Calculated properties

Calculations on ordered AuI$_{0.5}$Br$_{0.5}$ (P4$_{2}$cm, No. 101) with DFT-HSE06 yield a calculated smallest direct band-gap energy E$_{g}$,dir of 2.41 eV.
Calculations on alpha-dilithium oxide with GW (G₀W₀@HSE06) yield a calculated electronic band gap of 8.64 eV. In experiments on Li2O (Fm-3m), the band gap is 8.0 eV.
With PBE linear response, mean field, we obtain for B1 Be1 Fe4 (P4/mcc, No. 124) (transition: Curie) a mean-field Curie temperature from linear-response theory of 1363 K.
Calculations on Cs3 Nb1 S4 (Pnma, No. 62) with r²SCAN+rVV10 yield a formation energy from the elements of -1.52 eV atom⁻¹.
Calculations on tricesium arsenide (Cs$_{3}$As) (Pm$\bar{3}$m, No. 221) with r²SCAN+rVV10 yield a formation energy from the elements of -0.29 eV atom⁻¹.
Calculations on Nb6 Ta1 Ti3 (P4mm, No. 99) with DFT-PBE yield a modulus of rigidity (G) of 17 GPa and an elastic modulus of 48 GPa.
Calculations on O4 Se1 Tl1 (R32, No. 155) with DFT-HSE06 yield a net magnetization of 0.00 μB per atom.
Calculations on Ni4 O8 Te1 (P$\bar{1}$, No. 2) with r²SCAN+U yield an atomic volume of 11.2 Å3/atom.
With DFT-r2SCAN, we obtain for LiScCl3 (Fddd) a D$_{calc}$ of 2.51 g/cc, a cohesive energy of 3.98 eV atom⁻¹ and a DOS at the Fermi level of 0.065 per eV per atom.
Calculations on EuPdTl2 (Cmcm) with DFT-r2SCAN yield a max. atomic moment of 6.85 Bohr magnetons, a spontaneous magnetization of 0.83 T, a magnitude of the spin polarization at the Fermi level of 28 % and an energy of the lowest non-ferromagnetic order relative to the ferromagnetic state of 2 meV per magnetic atom.
With r²SCAN+rVV10, we obtain for CsGaS$_{2}$-mC16 a D$_{calc}$ of 3.67 g/cc, an energy above the convex hull of competing phases of 26 meV/atom and a cohesive energy of 3.75 eV atom⁻¹.
Calculations on Bi2 Ca3 I6 (R$\bar{3}$m, No. 166) with r²SCAN+rVV10 yield an atomic volume of 40.0 Å3/atom.